DFT results

## C4H10N2S4 in P21/c, 2 GPa
vdW-DF-cx results
atomic volume: 10.7 A^3/atom

## CS2 in Pa-3, +1.6% biaxial strain in the (001) plane
SevenNet-l3i5+D3(BJ) (machine-learned potential) results
atomic volume: 26.0 A^3/atom

## GaIn4N6Y in P3
GFN1-xTB (tight binding) results
atomic volume: 13.3 A^3/atom

## L12 Pd3Ti in Pm-3m, (111) plane strained biaxially by -3%
MACE-MPA-0 (machine-learned potential) results
atomic volume: 14.5 A^3/atom
measured: unstrained Pd3Ti (Pm-3m): volume = 13.94 Å³/atom (diffraction)

## In5N4P in I-4m2
PBEsol results
atomic volume: 17.2 A^3/atom

## ZrNbSe3Te in Pm
rVV10 results
atomic volume: 25.4 A^3/atom

## Cu7Rh in P-6m2, 2.5 GPa
GFN1-xTB (tight binding) results
atomic volume: 14.6 A^3/atom

## FeS6Ti3 in R-3
GFN1-xTB (tight binding) results
remark: doubtful: it relaxed to a cell whose proportions differ from the given one's by over 8%
atomic volume: 16.0 A^3/atom

## K2AgF3 in P-3m1
PET-MAD-S 1.6+D3(BJ) (machine-learned potential) results
atomic volume: 17.0 A^3/atom

## Ruddlesden-Popper Sr2SnO4 in I4/mmm, -2% uniaxial strain along [110]
rigid-ion Morse (force field) results
atomic volume: 14.9 A^3/atom

## Nb6W in I4/mmm
GFN1-xTB (tight binding) results
atomic volume: 18.4 A^3/atom

## Cr5Mo2 in I4/mmm
r2SCAN results
atomic volume: 12.6 A^3/atom